Formula	Symmetry	Case	Theory	Remark	Result	lab value
Sn3SiO8	Cmmm	-	SevenNet-l3i5 (machine-learned potential)	-	average volume per atom 11.4 Å³/atom	-
Ni3Al	Fm-3m	at 6 GPa	EAM (force field)	without LO-TO splitting	highest optical phonon frequency at Γ 369 cm-1	-
CuPt-ordered In0.5Ga0.5P	R3m, rhombohedral	biaxially strained by +3% in the (0001) plane	PBE+D3(BJ)	-	electron effective mass m* 0.08 m_0	In0.5Ga0.5P (partially ordered, R3m): electron mass = 0.08 m_e (film, from linear shift of interface free-electron to acceptor line in GaAs/In0.5Ga0.5P heterostructure, magneto-photoluminescence)
Ga4PAs2Sb	I-42m, tetragonal	-	PET-OMAD-S (machine-learned potential)	-	elastic constant C44 51.79 GPa; Hill-averaged Poisson ratio 0.245; HV (empirical estimate) 5.836 GPa; longitudinal wave speed cL in a polycrystal 4.700 km/s; transverse sound velocity vt of the polycrystalline aggregate 2.729 km/s; elastic-constant Debye temperature TD 315.9 K	-
GeSiN2O	Cm, monoclinic	biaxially strained by +3% in the (001) plane	PBE	-	computed band-gap energy 3.47 eV	-
B2 AgZn	-	biaxially strained by -2.25% in the (001) plane	WC	-	average volume per atom 15.1 Å³/atom	unstrained AgZn (Pm-3m): volume = 15.72 Å³/atom (diffraction)
Sr2ZrNbO6	P4/mmm, tetragonal	-	PBE	-	formation energy from the elements -3.03 eV/atom	-
ordered Hf0.5Zr0.5O2	P-4m2, tetragonal	biaxially strained by +1.5% in the (001) plane	PET-OMat-S (machine-learned potential)	-	average volume per atom 11.7 Å³/atom	-
ordered In0.625Sc0.375N	Cmm2, orthorhombic	-	PET-MAD-S 1.6 (machine-learned potential)	-	average volume per atom 15.2 Å³/atom	-
W3MoS5Se3	Pm, monoclinic	pressurized to 8 GPa	rev-vdW-DF2	-	longest W–neighbour distance in the first coordination sphere 2.515 Å; ΔV/V0 -10.46 %	-
BaLaGaO4	I4mm	-3% uniaxial strain along [001]	PBE	-	a-axis lattice constant 4.015 Å; c lattice constant 12.61 Å; density ρ 6.700 g/cm³; mean nearest-neighbour distance 2.155 Å; minimum first-shell coordination distance d_min of O 2.011 Å; average transverse strain 1.099 %	-
Re2RuPtSi2	Pmn2_1, orthorhombic	biaxially strained by +1.6% in the (010) plane	MACE-MPA-0 (machine-learned potential)	-	average volume per atom 13.9 Å³/atom	-
Li2HOCl	Pnma, orthorhombic	biaxially strained by +1.2% in the (001) plane	PBEsol	doubtful	mh* (harmonic average over directions) 4.842 m_0	-
TiMoS4	P-6m2	-	GFN1-xTB (tight binding)	doubtful: it relaxed to a cell whose proportions differ from the given one's by over 8%	lowest zone-center optical phonon frequency (negative if imaginary) 18.47 cm-1	-
copper gallium oxide	R3m, rhombohedral	-	PBE	-	average volume per atom 12.6 Å³/atom	CuGaO2 (R-3m): volume = 11.32 Å³/atom (diffraction)
MnRhHg2	Fm-3m	at 3 GPa	PBE	-	average DOS within approximately ±0.2 eV of the Fermi level 0.646 states/eV per atom; mean Fermi velocity ⟨vF⟩ 4.790 10⁵ m/s; spin polarization near the Fermi level -23.38 %; highest spin magnetic moment among all atomic sites 3.748 μ_B	-
chalcopyrite ZnSnP2	I-42d	-	r2SCAN	-	formation energy from the elements -0.27 eV/atom	formation enthalpy = -0.224 eV/atom
MoReS4	P-6m2, hexagonal	pressurized to 0.5 GPa	PBE+D3(BJ)	-	average DOS within approximately ±0.2 eV of the Fermi level 0.547 states/eV per atom	-
NbWTe4	P-3m1, trigonal	-	LDA	-	formation energy from the elements -0.29 eV/atom	-
B2NSb	P-6m2, hexagonal	-	r2SCAN	doubtful: it includes the strain energy of another functional's geometry	formation energy from the elements 1.62 eV/atom	-
cobalt aluminate spinel	-	same cell size and shape as CoFe2O4	PBEsol	doubtful	mean nearest-neighbour distance 1.897 Å; average distance from the Al site to its 6 nearest neighbors 1.894 Å	-
Rb4K2Fe2O5	C2/m, monoclinic	-	r2SCAN	-	highest spin magnetic moment among all atomic sites 3.480 μ_B	-
Ba2Zr2Hf3O12	R-3	-	vdW-DF-cx	doubtful: it includes the strain energy of another functional's geometry	formation energy from the elements -3.65 eV/atom	-
sodium iodide	Fm-3m, cubic	-	PBE	-	mh* (harmonic average over directions) 0.777 m_0	-